Calculated properties

We ran HSE06+D3 on Ga3InSTe3 (P3m1, trigonal) (biaxially strained by +2% in the (0001) plane, cell otherwise fixed) and found that its theoretical VBM–CBM gap is 1.02 eV.

We ran DFT-r2SCAN on GaScSe2Te (Imm2, orthorhombic) and found that its theoretical VBM–CBM gap is 0.25 eV.

When AlB3N4 (P-4m2, tetragonal) (under an applied pressure of 6 GPa) is calculated with DD-r2SCANH, the theoretical VBM–CBM gap is 5.51 eV.

We ran DFT-PBEsol on Ta5VN6 (P-6) and found that its theoretical VBM–CBM gap is 0.00 eV.

We ran sX-LDA on Cd2InKSe4 (I-42m, tetragonal) and found that its theoretical VBM–CBM gap is 1.43 eV.

When CoIrSi4 (R-3m, rhombohedral) is calculated with PBEsol+DMFT, the theoretical VBM–CBM gap is 0.00 eV.

We ran DD-RSH-CAM+SOC on NaTl2AlF6 (Fm-3m) and found that its theoretical VBM–CBM gap is 7.24 eV.

When AuInSb (R-3m) is calculated with DFT-HSE06, the theoretical VBM–CBM gap is 0.00 eV.

We ran HISS on AlGaSSe2TeZn (P1, triclinic) and found that its theoretical VBM–CBM gap is 3.14 eV.

We ran DFT-r2SCAN on Ga2Mg6Sr (P4/mmm, tetragonal) and found that its theoretical VBM–CBM gap is 0.00 eV.

When Mg3MoP4 (Pmn21, orthorhombic) (+0.5% uniaxial strain parallel to [100]) is calculated with DFT-HSE06, the theoretical VBM–CBM gap is 1.22 eV.

We ran HSE03+SOC on LuNi2Si2 (I4/mmm, tetragonal) (+2% uniaxial strain parallel to [100]) and found that its theoretical VBM–CBM gap is 0.00 eV.

When NbMoGe2Si2 (Amm2) is calculated with DFT-HSE06, the theoretical VBM–CBM gap is 0.00 eV.

When fcc Ru is calculated with rSCAN, the theoretical VBM–CBM gap is 0.00 eV. When Ru (hexagonal, P63/mmc) is measured, the band gap is 0 eV (a metal, no gap).

When chalcopyrite As2SnZn is calculated with evGW@r2SCAN, the theoretical VBM–CBM gap is 0.67 eV. As measured, As2SnZn (I-42d) has a band gap of 0.7 eV (polycrystal, thermal gap from Arrhenius slope of high-temperature conductivity).

When Hg3S4Te2Zn3 (Cm, monoclinic) is calculated with DFT (LDA), the theoretical VBM–CBM gap is 0.00 eV.

We ran HSE06+D3(BJ) on 3R-S2W (+2.4% axial strain along [1-100] at fixed cross-section) and found that its theoretical VBM–CBM gap is 1.36 eV. In experiments on unstrained S2W (3R, R3m), the optical gap is 2.07 eV.

We ran DFT-HSE06 on Ba2CoIn (R3m, rhombohedral) and found that its theoretical VBM–CBM gap is 0.00 eV.

We ran mBEEF on KN3 (R-3m, rhombohedral) and found that its theoretical VBM–CBM gap is 4.37 eV.

We ran r2SCAN+SOC on stannite Cu2GeHgS4 (+0.5% biaxial strain parallel to (110)) and found that its theoretical VBM–CBM gap is 0.29 eV. In experiments on unstrained Cu2GeHgS4 (high-temperature orthorhombic, Pmn21), the band gap is 1.6 eV.

When Ga5NP4 (I-4, tetragonal) (in the Al5NP4 lattice) is calculated with SCAN, the theoretical VBM–CBM gap is 1.78 eV.

When H6IrRbSr (F-43m, cubic) (in the CsSrIrH6 lattice) is calculated with HSE12, the theoretical VBM–CBM gap is 4.78 eV.

We ran DFT-HSE06 on CNNb2 (Amm2, orthorhombic) and found that its theoretical VBM–CBM gap is 0.00 eV.

We ran DFT-HSE06 on α-AgGaO2 and found that its theoretical VBM–CBM gap is 2.02 eV. Experimentally, AgGaO2 (R-3m) has a band gap of 2.38 eV (α, delafossite).